[PET-OMat-S (machine-learned potential)] IrPdSi2 (iridium palladium silicide) (Pmm2): volume = 14 Å³ per atom
[PBE] La4Fe3Si5 (lanthanum iron silicide) (Amm2): volume = 21 Å³ per atom
[PET-OMat-S+D3(BJ) (machine-learned potential)] TiS2 (titanium sulfide) (I-42d), at 0.5 GPa: volume = 23 Å³ per atom [lab value: TiS2 (C2/m) at ambient pressure: volume 39.12 Å³/atom (diffraction)]
[PBE] CoNi4Si10 (cobalt nickel silicide) (C2/m), +3% uniaxial strain along [010]: volume = 13 Å³ per atom
[SevenNet-l3i5 (machine-learned potential)] AlNbO4 (aluminum niobium oxide) (Cmmm), +1% uniaxial strain along [001]: volume = 11 Å³ per atom
[PET-MAD-S 1.6 (machine-learned potential)] ordered Ga0.75Al0.25Sb (Amm2), +2% uniaxial strain along [010]: volume = 29 Å³ per atom
[PBEsol] Ga5InP6 (gallium indium phosphide) (P3m1): volume = 21 Å³ per atom
[PET-OMat-S (machine-learned potential)] ZnCd2Hg3S3Te3 (Cm), +1% biaxial strain in the (001) plane: volume = 31 Å³ per atom
[PBEsol] CrMnAs2 (chromium manganese arsenide) (Pmc2_1): volume = 14 Å³ per atom
[PBE] InTe (indium telluride) (I4/mcm): volume = 34 Å³ per atom [lab value: InTe (Fm-3m): volume 29.22 Å³/atom (diffraction)]
[PBEsol] Sm-La-Rh-Pt compound SmLaRh2Pt2 (Imm2), -1.5% biaxial strain in the (001) plane: volume = 18 Å³ per atom
[revPBE] K2AgSbS4 (Fddd): volume = 33 Å³ per atom [lab value: K2AgSbS4 (Pnn2): volume 27.04 Å³/atom (diffraction)]